Simulation summary

DSH+SOC gives LuTaN2O (Ima2) a theoretical smallest direct gap of 2.638 eV. WC predicts that WMoSi2C4 (P3m1) (+1% uniaxial strain along [0001]) has a theoretical band-gap energy of 0.0 eV. SevenNet-0 (machine-learned potential) predicts that CdRbAsF₆ (P312) has a V/N of 20 Å³/atom. r2SCAN predicts that Zn₂Cd₂S₃Se (Cmm2) (+3.6% strain along the [010] axis, no transverse cell relaxation) has an average nearest-neighbor distance of 2.446 Å, a shortest Zn nearest-neighbour distance of 2.382 Å and a first-shell Zn bond distance (max.) of 2.503 Å. MACE-MPA-0 (machine-learned potential) gives Al₂CuTi₃ (P4/mmm) an elastic constant C44 of 97.02 GPa, a Voigt-Reuss-Hill Poisson ratio ν_VRH of 0.298, a polycrystalline longitudinal elastic wave velocity vl of 6.610 km s⁻¹, a speed of sound (shear waves, polycrystal) of 3.549 km s⁻¹ and a Debye temperature from elastic wave velocities of 472.4 K. SG4 gives TaCaN₂ (R-3m) an electronic density of states near the Fermi level (within about 0.2 eV) of 0.314 states/eV per atom, a mean carrier speed at the Fermi energy of 6.073 10⁵ m/s, an intraband plasma frequency ωp (isotropic average) of 5.453 eV, an intraband plasma energy for polarisation parallel to the basal plane of 6.005 eV, a free-carrier plasma energy in the c direction of 4.135 eV and a bulk resistivity × MFP, directional mean of 11.29 10⁻¹⁶ Ω m². r2SCAN+D3(BJ) gives Ag₃Cd₂ (Immm) (-1.5% [001] uniaxial strain) a theoretical band-gap energy of 0.0 eV. PBEsol predicts that YCdRbBrCl₅ (P1) has a CBM effective mass of 0.67 m₀. Experimentally, unstrained GaInS3 (P61) has a band gap of 2.73 eV (imaging spectroscopic ellipsometry). r2SCAN+D3(BJ) predicts that GaInS₃ (Cmc2₁) (-0.75% biaxial strain parallel to (010)) has a theoretical band-gap energy of 2.4 eV. HSE06 gives Zr₃HfSc (Cm) (+2.4% biaxial strain parallel to (001)) a V/N of 24 Å³/atom. vdW-DF-C09 gives GaIn₂Sc₃N₆ (P3m1) (remark: doubtful: it includes the strain energy of another functional's geometry) an E_form of -1.2 eV per atom. HSE06 predicts that Mg5S3SeTe (Imm2) has a frequency of the lowest Γ-point optical mode (negative values denote imaginary frequencies) of 49.91 cm⁻¹. rVV10 gives SrMgIrGa (R3m) a V/N of 24 Å³/atom. PBEsol predicts that MoFe2AlN (P4/mmm) has a V/N of 11 Å³/atom. HSE06 gives ZnSrBa₂ (Cmm2) a V/N of 48 Å³/atom. MACE-MPA-0 (machine-learned potential) gives Al2CO (R-3m) a V/N of 10 Å³/atom. HSE06 gives PtSrP₂ (P2/m) a V/N of 22 Å³/atom. PBEsol predicts that B3 BeS (+1.5% biaxial strain parallel to (001)) (remark: without LO-TO splitting) has an ω_max(Γ) of 565 cm⁻¹. WC gives Zr₃MgO (Pm-3m) (remark: without LO-TO splitting) an ω_max(Γ) of 482 cm⁻¹. HISS predicts that CdO (Fm-3m) (+1.6% biaxial strain in the (001) plane) has a strain energy of 4.057 meV per atom and an average in-plane stress (σxx + σyy)/2 (tensile > 0) of 3.035 GPa. rev-vdW-DF2 predicts that Pd5SnSe2 (I4/mmm) (+1.5% biaxial strain in the (001) plane) has an electronic density of states near the Fermi level (within about 0.2 eV) of 0.474 states/eV per atom. HISS+SOC predicts that Sn₂CdBaTe₄ (P2/m) (constrained to the BaSrSn₂Te₄ lattice) (remark: doubtful: so small a gap may close between the k-points) has a theoretical band-gap energy of 0.0 eV. r2SCAN gives CaSrCs₂I₂Br₄ (I4/mmm) a frequency of the lowest Γ-point optical mode (negative values denote imaginary frequencies) of -30.61 cm⁻¹. PBEsol predicts that RuMoVTi (F-43m) (constrained to the TiVMoCo lattice) has an electronic density of states near the Fermi level (within about 0.2 eV) of 0.689 states/eV per atom, a mean carrier speed at the Fermi energy of 4.463 10⁵ m/s, an intraband plasma frequency ωp (isotropic average) of 6.293 eV and a bulk resistivity × MFP, directional mean of 7.188 10⁻¹⁶ Ω m². MACE-MPA-0 (machine-learned potential) predicts that AuSr₂O₂Cl (R-3m) (remark: without LO-TO splitting) has an ω_max(Γ) of 471 cm⁻¹. r2SCAN-L predicts that SnAg₅ (R32) has an electronic density of states near the Fermi level (within about 0.2 eV) of 0.288 states/eV per atom. r2SCAN+rVV10 predicts that YZrB4 (P6/mmm) has an electronic density of states near the Fermi level (within about 0.2 eV) of 0.222 states/eV per atom, an intraband plasma frequency ωp (isotropic average) of 5.280 eV, an intraband plasma energy for polarisation parallel to the basal plane of 5.490 eV, a free-carrier plasma energy in the c direction of 4.833 eV, a bulk resistivity × MFP, directional mean of 13.06 10⁻¹⁶ Ω m² and a basal-plane ρλ of 11.97 10⁻¹⁶ Ω m². BLYP gives Sr2ScLaIr (P4/mmm) (remark: without LO-TO splitting) an ω_max(Γ) of 168 cm⁻¹. optPBE-vdW gives WCr₃Sb₈ (P422) a net magnetization of 0.6 μB per atom. RS-DDH+SOC predicts that LaAgMo2O8 (I-4) (at 10 GPa) has a theoretical band-gap energy of 3.8 eV. HSE06 predicts that GaScN₂ (Amm2) has a theoretical band-gap energy of 2.0 eV. PBEsol gives GaLaInCa (F-43m) a frequency of the lowest Γ-point optical mode (negative values denote imaginary frequencies) of 96.16 cm⁻¹, an EPC constant λ of 0.785 and an electronic mean free path ℓ at 300 K of 3.184 nm.